Simulation summary

- B2 RhMg: MACE-MPA-0 (machine-learned potential) bulk modulus 107 GPa
- BaSrF₂I₂ [R3̄m]: PET-MAD-S 1.6 (machine-learned potential) bulk modulus 16 GPa
- RuNiAl₂ [Fm3̄m]: MACE-MPA-0 (machine-learned potential) bulk modulus 197 GPa
- ZrSiO4 [F-43m]: DFT-PBE bulk modulus 103 GPa; vs measured: ZrSiO4 (zircon, tetragonal, I41/amd): bulk modulus = 230 GPa (earlier measurement)